We ran r2SCAN0 on FeBi2F8 [C2/m] and found that its calculated band gap is 4.18 eV.

We ran DFT-PBEsol on tetragonal CsSrBr<sub>3</sub> [P4/mbm] and found that its calculated band gap is 4.36 eV.

When orthorhombic Mn<sub>5</sub>Fe [Amm2] is calculated with MEAM (force field), the shear modulus (Hill average) is 36.54 GPa, the Young's modulus (Hill average) is 100.9 GPa, the Poisson's ratio (Hill average) is 0.381, the longitudinal speed of sound in a polycrystal is 5.055 km/s, the transverse speed of sound in a polycrystal is 2.219 km/s and the elastic Debye temperature is 322.9 K.

We ran CAM-B3LYP on monoclinic MgSn<sub>2</sub>Se<sub>3</sub> [C2/c] and found that its calculated band gap is 2.77 eV.

When W₄Ta₃ReSn₄ [No. 38] is calculated with DFT (r2SCAN), the calculated band gap is 0.00 eV.

We ran AM05 on tetragonal CsMg<sub>4</sub>PAs<sub>2</sub> [P4/mmm] and found that its formation energy is -0.66 eV per atom.

When tetragonal CoNi<sub>2</sub>In [I-4m2] is calculated with rMS-RPBEl, the formation energy is 0.08 eV per atom.

When tetragonal Mn<sub>4</sub>Co<sub>5</sub> [I4/mmm] (+1.2% uniaxial strain along [100]) is calculated with hybrid DFT (HSE06), the net magnetic moment is 2.63 μB per atom.

We ran DFT (r2SCAN) on VSi [P213] and found that its density of states within about 0.2 eV of the Fermi level is 0.447 states/eV per atom, its shear modulus (Hill average) is 85.45 GPa, its Young's modulus (Hill average) is 222.9 GPa, its elastic constant C11 is 317.0 GPa, its elastic constant C12 is 126.5 GPa and its elastic constant C44 is 79.45 GPa.

We ran DFT (r2SCAN) on cubic Mg<sub>4</sub>La<sub>4</sub>Al<sub>3</sub>CdIn<sub>4</sub> [P-43m] and found that its bulk modulus is 50 GPa.

We ran DFT (r2SCAN) on tetragonal TaVIr<sub>2</sub> [I4mm] and found that its formation energy is -0.60 eV per atom.

When monoclinic ordered Ba<sub>0.5</sub>Sr<sub>0.5</sub>Tl<sub>2</sub>Te<sub>2</sub> [P2/m] is calculated with DFT (LDA) (remark: doubtful: it includes the strain energy of another functional's geometry), the formation energy is -0.81 eV per atom.

We ran HSE06+D3(BJ) on triclinic C<sub>8</sub>H<sub>7</sub>BrO<sub>2</sub> [P-1] (+2% biaxial strain in the (001) plane) and found that its calculated smallest direct gap is 3.476 eV.

When Sn<sub>4</sub>Mn<sub>4</sub>YLa<sub>2</sub> [Immm] (at a pressure of 2 GPa) is calculated with SevenNet-0 (machine-learned potential) (remark: not the ground state), the volume is 22.7 Å³ per atom.

We ran HSE12s+SOC on hexagonal YRu<sub>2</sub>Zn<sub>3</sub> [P6/mmm] and found that its density of states within about 0.2 eV of the Fermi level is 0.588 states/eV per atom.

In the lab, UAsSe (P4/nmm) shows a band gap of 0 eV (PbFCl type, metallic, no gap). We ran DFT (r2SCAN) on tetragonal UAsSe [P4/nmm] and found that its calculated band gap is 0.00 eV.

Experiment gives SrO (phase not stated) a smallest direct gap of 5.79 eV (2 K, at X). We ran N12 on zinc-blende SrO and found that its calculated smallest direct gap is 3.452 eV.

When tetragonal LaAgOSe [P4/nmm] is calculated with DFT (LDA), the mean electron effective mass is 0.23 electron masses.

In experiments on In6S7 (P21/m), the volume is 22.86 Å³/atom (diffraction). We ran MACE-MPA-0 (machine-learned potential) on monoclinic In<sub>6</sub>S<sub>7</sub> [P2<sub>1</sub>/m] and found that its volume is 24.1 Å³ per atom.

When hexagonal AlB<sub>2</sub> [P6/mmm] (+2% uniaxial strain along [1-100]) is calculated with HSE12, the density of states within about 0.2 eV of the Fermi level is 0.101 states/eV per atom, the energy relative to the unstrained cell is 6.312 meV/atom and the uniaxial stress, positive in tension is 11.96 GPa.

In experiments on BaSiO3 (P212121), the formation enthalpy is -1623.6 kJ/mol (298 K). When cubic perovskite BaSiO<sub>3</sub> [Pm-3m] is calculated with hybrid DFT (HSE06) (remark: doubtful: two programs disagree under PBEsol), the formation energy is -2.61 eV per atom.

When triclinic C<sub>16</sub>H<sub>4</sub>Br<sub>4</sub>N<sub>4</sub> [P-1] (+3.6% biaxial strain in the (100) plane) is calculated with DFT (LDA), the mean electron effective mass is 3.21 electron masses.

We ran MACE-MPA-0 (machine-learned potential) on rhombohedral NbSn<sub>3</sub>S<sub>7</sub>Se [R3m] (remark: without LO-TO splitting) and found that its highest zone-center phonon frequency is 315 cm⁻¹.

When PdAuAg2In6 [P2] (on the lattice of PdAuAg2Sn6) is calculated with optB86b-vdW, the calculated band gap is 0.00 eV.